crystal	symmetry	functional	remark	result	experiment
NaI	Fm-3m	PBE+D3	-	isotropic shear modulus 10.6 GPa; isotropic Young's modulus 26.7 GPa; isotropic Poisson's ratio 0.265; elastic constant C11 42.0 GPa; elastic constant C12 7.4 GPa; elastic constant C13 7.4 GPa	shear modulus = 8.59 GPa (NaCl structure, polycrystal, 298 K, Voigt-Reuss-Hill average of single-crystal constants, from single-crystal elastic constants), Young's modulus = 22 GPa, Poisson's ratio = 0.272 (NaCl structure, polycrystal, 298 K, Voigt-Reuss-Hill average of single-crystal constants, from single-crystal elastic constants), C11 = 30.07 GPa (cubic, single crystal, 300 K), C12 = 8.8 GPa (NaCl structure, single crystal, 298 K, adiabatic, ultrasonic)
chromium trifluoride	R-3c	SCAN	-	lattice constant a 4.916 Å; lattice constant c 13.234 Å	a = 4.98, c = 13.22 Å (trigonal)
Eu3 In2 P4	Pnnm	vdW-DF-cx	-	lattice constant a 6.387 Å; lattice constant b 15.790 Å; lattice constant c 4.269 Å	a = 6.699, b = 16.097, c = 4.271 Å (90 K, diffraction, on the paper's own axes)
Rh2S3	Pbcn	PBE	-	lattice constant a 8.539 Å; lattice constant b 6.037 Å; lattice constant c 6.183 Å	a = 8.462, b = 5.985, c = 6.138 Å (diffraction, on the paper's own axes)
lacunar spinel GaNb<sub>4</sub>S<sub>8</sub>	-	AM05	-	magnetic moment 0.00 μB/atom	-
NaCl-type tin monotelluride	-	LDA	-	TO phonon at Γ 34.1 cm⁻¹	zone-centre TO phonon = 3.2 meV (rock salt, 4 K)
copper metaborate CuB2O4	-	PBEsol	-	volume 8.8 Å³/atom	volume = 8.90 Å³/atom (diffraction)
hexagonal holmium manganite	P6<sub>3</sub>cm	vdW-DF-cx	in its own antiferromagnetic order; 4f moments left out	magnetic moment 0.00 μB/atom	-
FeSi-type osmium monosilicide	-	HSE06	-	calculated least direct gap 1.20 eV	band gap = 0.34 eV (cubic FeSi type, 300 K)
CoGa2O4	Imma	B3LYP	-	formation energy -1.87 eV/atom	-
2H-molybdenum diselenide	-	PBE	-	lattice constant a 3.321 Å; lattice constant c 15.143 Å	a = 3.288, c = 12.925 Å (2H hexagonal, powder, 300 K, X-ray pair distribution function refinement)
monoclinic gallium sesquisulfide	-	HSE06+D3	-	calculated band gap 3.05 eV	band gap = 2.8 eV
Tl2BiP2S7	C2/c	revPBE+D3	D3 may have made this false; it relaxed far from the starting structure	lattice constant a 22.676 Å; lattice constant b 6.704 Å; lattice constant c 19.449 Å; cell angle β 123.48 degrees	-
CoP	Pnma	r²SCAN+D3	-	elastic constant C33 343 GPa; elastic constant C44 114 GPa; elastic constant C66 130 GPa	-
A15 V<sub>3</sub>Ge	-	r²SCAN	-	volume 13.4 Å³/atom	volume = 13.55 Å³/atom (diffraction)
scheelite-type zirconium germanate	-	rVV10	-	formation energy -2.71 eV/atom	-
Na1 O5 V2	Pmmn	r²SCANh	in its own antiferromagnetic order	magnetic moment 0.00 μB/atom	-
TiP-type molybdenum monocarbide	-	r²SCAN+D4	-	volume 10.4 Å³/atom	-
AgSbO3	Fd-3m	r²SCAN+rVV10, corrected for spin-orbit coupling	-	formation energy -1.19 eV/atom	-
Ba2GaSe4	P21/c	r²SCAN	-	cohesive energy 4.12 eV per atom	-
Ag2MoO4	Fd-3m	AM05	-	lattice constant a 9.267 Å	a = 9.313 Å (spinel type)
Cu1 In3 K2 Se6	C2/c	B3LYP	-	volume 31.6 Å³/atom	volume = 28.88 Å³/atom (293 K, diffraction)
eskolaite (chromic oxide)	-	LAK	-	lattice constant a 5.009 Å; lattice constant c 13.737 Å	a = 4.961 Å (corundum, 298 K)
marcasite-type ruthenium diantimonide	Pnnm	r²SCAN	-	volume 21.5 Å³/atom	volume = 21.05 Å³/atom (diffraction)
anglesite (lead sulphate)	Pnma	optB86b-vdW	-	lattice constant a 8.454 Å; lattice constant b 5.412 Å; lattice constant c 6.976 Å	a = 8.48 Å (synchrotron powder XRD, on the paper's own axes)
NdScO3	Pnma	LDA	-	bulk modulus 187 GPa	-
lithium gallium oxide	Pna2<sub>1</sub>	AM05	-	bulk modulus 86 GPa	-
CrB-type niobium monoboride	Cmcm	BEEF-vdW	-	longitudinal speed of sound 8.45 km/s; transverse speed of sound 5.20 km/s; Debye temperature 756 K	Debye temperature = 566 K (0 K)
wolframite-type nickel(II) tungstate	-	r²SCAN+D3	-	spin moment of Ni 1.63 μB	ordered moment = 2.25 μB (single crystal, for Ni, single-crystal neutron diffraction)
w-aluminum nitride	-	r²SCAN0	-	isotropic shear modulus 139 GPa; isotropic Young's modulus 345 GPa; isotropic Poisson's ratio 0.241; elastic constant C11 429 GPa; elastic constant C12 147 GPa; elastic constant C13 113 GPa	shear modulus = 127 GPa (typical polycrystalline ceramic, density 3.23 g/cm3), Young's modulus = 350 GPa (typical value), Poisson's ratio = 0.24 (ceramic, substrate material), C11 = 411 GPa (wurtzite, single crystal, Brillouin scattering), C12 = 140 GPa (hexagonal, single crystal, extracted by fitting measured SAW data, surface acoustic wave velocities), C13 = 101 GPa (wurtzite)
UN	Fm-3m	PET-OMATPES (a learned potential that was trained on r²SCAN), at its own relaxed structure and not DFT's	-	formation energy -1.54 eV/atom	formation enthalpy = -290.8 kJ/mol (rock-salt)
hexagonal praseodymium sesquioxide	-	r²SCAN+D4	-	volume 15.9 Å³/atom	Pr2O3 (P321): volume = 15.40 Å³/atom (diffraction)